First-principles data

1. GeNiRu3Si2Zr2 (space group Amm2): PET-OMat-S (machine-learned potential) bulk modulus B 185 GPa
2. (11-20) SrTe surface (space group P6_3/mmc), 11.5 Å slab: sX-LDA theoretical minimum direct band gap 2.119 eV [expt.: bulk SrTe (Fm-3m): smallest direct gap 3.6 eV (optical spectroscopy)]
3. Rh4SiSnZn2 (space group P4/mmm), neutral Rh monovacancy, 32-atom cell, chemical potentials of the pure elements: DFT (r2SCAN) formation energy 1.35 eV
4. Mo2Se3Te (space group R3m), neutral Se monovacancy (site 3 of 3), 24-atom cell, chemical potentials of the pure elements: r2SCAN+rVV10 formation energy 3.45 eV